B3 magnesium selenide by r2SCANh -> calculated E_gap 3.87 eV; vs observed: band gap = 4.05 eV (zinc blende, 300 K)
Li4Al3H12(BH4) [I-4] by a fit to the RPA's screening (on r2SCAN's bands) -> range-separation parameter of the model dielectric function 1.10 Å⁻¹
CsAs2F7 [P2/c] by r2SCAN -> atomic volume 18.5 A^3/atom
palladium(II) bromide (PdBr2) [C2/m] by HSE06 -> calculated min. direct gap 2.26 eV
Tl4BaSnTe4 [R-3m] by r2SCAN+rVV10 -> bulk modulus B 25 GPa
NaCuS [P63/mmc] by r2SCAN -> atomic volume 17.7 A^3/atom
RbAgO2 [Cmcm] by r2SCAN -> mass density 4.42 g cm⁻³, signed distance to the hull of all other phases (positive above) -38 meV per atom, cohesive energy per atom 3.08 eV per atom
CuFe2O4 [P21/m] by r2SCAN+rVV10 -> ΔH_f -1.40 eV per atom; vs observed: CuFe2O4 (phase not stated): formation enthalpy = -231.35 kcal/mol (298 K)
Li3NiCoO5 [P-1] by r2SCAN+U -> net spin moment 0.00 μB per atom
Sr3Ga2P4 [C2/c] by HSE06 -> atomic volume 24.9 A^3/atom
KV5Se8 [C2/m] by PBEsol -> mass density 5.94 g cm⁻³, DOS at E_F 0.50 per eV per atom
Mn5ZrSi8O24 [P4/nbm] by r2SCAN+U+rVV10 (remark: the magnetic order is undecided) -> net spin moment 0.61 μB per atom
tin selenide (SnSe) [Cmc21] by HSE06 -> calculated min. direct gap 1.10 eV; vs observed: SnSe (orthorhombic (GeS-type, Pnma)): smallest direct gap = 1.07 eV (single crystal, 20 K, photoreflectance)
MnPt(CN)2 [I-4m2] by r2SCAN -> net spin moment 0.00 μB per atom
RbLuCl4 [Pbcn] by r2SCAN+rVV10 -> net spin moment 0.00 μB per atom
Al3PS3 [Pc] by r2SCAN+rVV10 -> atomic volume 21.2 A^3/atom
LaPS [Pnma] by PBE -> ΔH_f -1.58 eV per atom
GaAlTe5 [I-4] by r2SCAN+rVV10 -> ΔH_f -0.34 eV per atom
CaZn2P2 [P-3m1] by LAK -> atomic volume 19.6 A^3/atom; vs observed: volume = 19.31 Å³/atom (diffraction)
TiNb4Si3 [I4/mcm] by r2SCAN -> atomic volume 15.8 A^3/atom
orthorhombic barium fluoride [Pnma] by PBE -> atomic volume 18.6 A^3/atom; vs observed: BaF2 (Fm-3m): volume = 19.86 Å³/atom (diffraction)
cesium selenide (Cs2Se) [Fm-3m] by r2SCAN -> ΔH_f -1.28 eV per atom
lithium fluoride (LiF), compare: elements by PBEsol -> V_PBEsol 8.04 A^3/atom, formation energy calculated with the PBEsol functional -2.956 eV per atom; vs observed: volume = 8.17 Å³/atom (diffraction), formation enthalpy = -616 kJ/mol (298 K)
OsCl4 [Cmmm] by r2SCAN+rVV10 -> mass density 4.74 g cm⁻³, signed distance to the hull of all other phases (positive above) -30 meV per atom, cohesive energy per atom 3.45 eV per atom; vs observed: OsCl4 (phase not stated): density = 4.38 g/cm³ (293 K)
BiZnO2Cl [P4mm] by HSE06+D3 -> atomic volume 17.3 A^3/atom
elpasolite K2LiScF6 by HSE06 -> calculated E_gap 9.48 eV
Ca5Si2N6 [Cm] by HSE06 -> calculated E_gap 3.75 eV
PbTaS2 [P63/mmc] by r2SCAN+rVV10 -> atomic volume 21.6 A^3/atom
FeZrCl6 [P-31c] by a test of r2SCAN+U+rVV10's magnetic order (no splitting calculated) -> average altermagnetic spin splitting (HSE06) 0.000 eV
rubidium hexafluorozirconate (Rb2ZrF6) [P-3m1] by r2SCAN -> net spin moment 0.00 μB per atom
NiGeTe [Pca21] by r2SCAN -> ΔH_f -0.12 eV per atom
ordered MgSe0.5S0.5 [R-3m] by a learned potential, at 300 K with vibrations, on a structure that the potential relaxed and DFT didn't -> mean atomic volume at T = 300 K from a machine-learned force field with lattice vibrations 18.95 A^3/atom